Computed values

- AgGaSeTe [Cm], uniaxial [001] strain of -1.6%: PET-MAD-S 1.6 (machine-learned potential) volume 23.1 Å^3/atom
- In<sub>2</sub>Te<sub>5</sub> [I4/m]: GGA-PBEsol volume 33.2 Å^3/atom [experiment: In2Te5 (C2/c): volume = 35.19 Å³/atom (diffraction)]
- MgCu3S2Se2 [P3m1]: GGA-PBEsol density of states within about 0.2 eV of the Fermi energy 0.790 states/eV per atom
- PbBi [P-6m2]: GGA-PBE volume 32.0 Å^3/atom
- HfZrSe<sub>4</sub> [P-3m1]: PBE+D3(BJ) theoretical density 6.679 g cm⁻³, mean nearest-neighbour distance 2.676 angstrom, lattice parameter a 3.725 angstrom, cell parameter along the c axis 12.12 angstrom, mean Zr-site bond distance (CN = 6) 2.683 angstrom
- Te<sub>2</sub>SO<sub>9</sub> [Cmmm], P = 16 GPa: SevenNet-0 (machine-learned potential) volume 12.1 Å^3/atom
- CaHfMoO<sub>6</sub> [F-43m]: GGA-PBE (remark: doubtful) hole effective mass (harmonic mean over directions) 1.549 m_e
- ScAgTi<sub>2</sub>O<sub>6</sub> [I-42m]: MACE-MPA-0 (machine-learned potential) volume 11.1 Å^3/atom
- D022 TaAl<sub>3</sub>, in the MoAl<sub>3</sub> lattice: GGA-PBE mean nearest-neighbour distance 2.692 angstrom, mean Ta-site bond distance (CN = 12) 2.787 angstrom
- HfNiAl [P-62m]: GGA-PBE theoretical density 9.306 g cm⁻³, mean nearest-neighbour distance 2.570 angstrom, lattice parameter a 6.883 angstrom, cell parameter along the c axis 3.446 angstrom, mean Hf-site bond distance (CN = 11) 2.859 angstrom
- bixbyite Ga<sub>2</sub>O<sub>3</sub>: HSEsol calculated energy gap 4.14 eV [experiment: Ga2O3 (β, monoclinic): band gap = 4.6 eV (direct, approximate)]
- Pb<sub>2</sub>SSe [R-3m], sheared by +1.5% between the [1-100] and [0001] axes: MACE-MPA-0 (machine-learned potential) frequency of the lowest Γ-point optical mode (negative values denote imaginary frequencies) 28.50 1/cm
- InGaSTe [Pm], +2.4% equibiaxial strain in (001): GGA-PBE distance from Ga to its farthest first-shell neighbor 2.713 angstrom, strain component in the direction normal to (001) -2.086 %
- SrCaPt<sub>3</sub>O<sub>8</sub> [R3m], ε = -2.4% along [11-20], all other strain components zero: HSE06@PBE calculated lowest direct band-gap energy E<sub>dir</sub> 2.732 eV
- Hf2Ti2AlN3 [P63/mmc], +1% biaxial strain in the (0001) plane: r²SCAN volume 12.6 Å^3/atom
- KMnP [P4/nmm], +3% biaxial strain in the (001) plane: LDA (remark: not the ground state) density of states within about 0.2 eV of the Fermi energy 0.923 states/eV per atom, spin polarization ratio near the Fermi energy -56.63 %, largest on-site spin moment 1.660 μ_B [experiment: unstrained KMnP (P4/nmm): ordered moment = 3.96 μB (powder, for Mn, 12 K, neutron diffraction)]
- Hf<sub>2</sub>CN [P4/mmm]: revTPSS volume 11.9 Å^3/atom
- L12 Fe<sub>3</sub>Ga: PW91 density of states within about 0.2 eV of the Fermi energy 0.542 states/eV per atom, average Fermi velocity 2.672 10⁵ m/s, spin polarization ratio near the Fermi energy -1.71 %, largest on-site spin moment 2.305 μ_B [experiment: Fe3Ga (Fm-3m): ordered moment = 1.7 μB (for Fe)]
- TiO2 [Pbcn], on the lattice of SnO2: LDA (remark: doubtful) conduction-band effective mass 2.22 m_e [experiment: unstrained TiO2 (anatase, I41/amd): electron mass = 1 m_e (approximate)]
- K<sub>3</sub>Cu<sub>3</sub>As<sub>2</sub> [R-3m], -3% equibiaxial strain in (0001): GLLB-SC conduction-band effective mass 0.41 m_e
- β-Si<sub>3</sub>N<sub>4</sub>: GGA-PBEsol low-frequency dielectric constant 8.3 [experiment: static permittivity = 7.9 (β, ceramic, 298 K)]
- Ba<sub>2</sub>ZrPbO<sub>6</sub> [P4/mmm], uniaxial [001] strain of +1.5%: GLLB-SC (remark: doubtful) hole effective mass (harmonic mean over directions) 0.619 m_e
- HgS [P6<sub>3</sub>mc], uniaxial [11-20] strain of -2%: GGA-PBEsol volume 25.3 Å^3/atom [experiment: unstrained HgS (F-43m): volume = 25.05 Å³/atom (diffraction)]
- TiPt<sub>2</sub>S<sub>2</sub>Se<sub>4</sub>, 2D sheet, +1% uniaxial strain along the shortest lattice vector: GGA-PBEsol calculated energy gap 0.60 eV